First-principles data

A (11-20) slab of Co5Ir2 (R-3m) (6.5 Å thick layer) was studied in DFT-r2SCAN, where its work function equals 4.60 eV.

Substitutional manganese on the niobium site (Mn_{Nb}) (site 2 of 2) in triclinic NbS3 (substitution level 1/8) was studied in DFT-r2SCAN, where its net spin moment of the cell equals 4 μB and its largest spin moment on one atom equals 3.853 μB.

A (010) slab of LiSbS (P2_1/m) (10.9 Å thick layer) was studied in HISS+SOC (remark: doubtful: it includes the strain energy of another functional's geometry), where its surface energy equals 0.49 J/m2.

Within DFT-PBEsol, a (110) slab of PtFeMnTi (F-43m) (4.2 Å thick layer) (remark: doubtful) is found to have a work function of 4.41 eV.

The neutral boron self-interstitial (B_{i}) in AlGaBN3 (Cmc2_1) (relative to the pure elements, supercell of 24 atoms) was studied in DFT-HSE06 (remark: doubtful: it includes the strain energy of another functional's geometry), where its formation energy equals 4.70 eV.

Pt2CuGa (I4/mmm) was studied in DFT-r2SCAN, where its lattice constant a equals 3.999 Å and its lattice constant c equals 6.969 Å.

Within DFT-HSE06, the (101) surface of Sr3Ti2O6 (I4/mmm) (11.5 Å film) (remark: doubtful: it includes the strain energy of another functional's geometry) is found to have a surface energy of 0.93 J/m2.

Within DFT-r2SCAN, neutral zinc on the titanium site (Zn_{Ti}) (14-fold site) in ZnTi4N2 (Cmcm) (42-atom supercell) is found to have a largest shift of a host atom of 0.161 Å.

Within PET-OMat-S (machine-learned potential), La4SrSe5 (I4/mmm) (remark: without LO-TO splitting) is found to have a highest zone-center phonon frequency of 175 cm-1.

NiCo (Pnma) was studied in r2SCAN+rVV10 (remark: doubtful: it includes the strain energy of another functional's geometry), where its formation energy equals -0.03 eV/atom.

LaSrF5 (C2/c) was studied in SevenNet-0 (machine-learned potential), where its formation energy equals -4.00 eV/atom.

Substitutional palladium on the rhodium site (Pd_{Rh}) (next to 11 Nb and 3 Rh) in Rh3Nb13 (Amm2) (substitution level 1/6) was studied in DFT-HSE06, where its substitution energy equals 0.61 eV.

A (001) slab of SnRh8 (I4/mmm) (3.8 Å thick layer) was studied in DFT-r2SCAN, where its density of states within about 0.2 eV of the Fermi level equals 1.831 states/eV per atom.

Within DFT (LDA), a (110) slab of CrV2Ti (P4/mmm) (8.3 Å thick layer) (remark: doubtful: it includes the strain energy of another functional's geometry) is found to have a surface energy of 2.46 J/m2.

RbCsH2Cl4 (I422) was studied in vdW-DF-cx, where its formation energy equals -1.59 eV/atom.

Within DFT-HSE06, Sn substituting for Al in MgY2Al (P4/mmm) (1 in 8) is found to have a density of states within about 0.4 eV of the Fermi level of 0.519 states/eV per atom.

Within DFT-PBEsol, Ni9Y2La (R-3m) is found to have a volume of 14.1 Å³/atom.

Within DFT-r2SCAN, a (100) slab of V2TiN (P4/nmm) (4.5 Å thick layer) is found to have a mean distance to the nearest neighbour of 2.059 Å, a distance between the film's outermost nuclei of 2.961 Å and a shortest distance between two atoms of 1.840 Å.

Within DFT-PBEsol, Ni3Mn2Si (P6_3/mmc) is found to have a density of states within about 0.4 eV of the Fermi level of 0.712 states/eV per atom, a spin polarisation near the Fermi level of -24.27 % and a largest spin moment on one atom of 3.456 μB.

Within MACE-MPA-0 (machine-learned potential), Pd2PtMg3 (P4/mmm) (remark: doubtful: it relaxed to a cell whose proportions differ from the given one's by over 8%) is found to have a formation energy of -0.78 eV/atom.

Within DFT-r2SCAN, substitutional iridium on the germanium site (Ir_{Ge}) in Hf3Ge2 (P4/mbm) (substitution level 1/12) is found to have a substitution energy of 0.41 eV.

Within DSH, Pb substituting for Sr in Sr2SnO4 (P42/ncm) (1 in 8) is found to have a computed widest gap near the Fermi level of 4.776 eV and a computed gap between filled and empty levels of 4.776 eV. In experiments on undoped Sr2SnO4 (Cmce), the optical gap is 4.6 eV (roughly, at an unstated temperature, by optical absorption).

Within r2SCAN+SOC, substitutional gallium on the aluminum site (Ga_{Al}) in AlIn2BP4 (Amm2) (substitution level 1/4) is found to have a substitution energy of 0.47 eV.

A (10-10) slab of RuTa2N3 (P-62m) (17.7 Å thick layer) was studied in HSE12, where its work function equals 4.71 eV.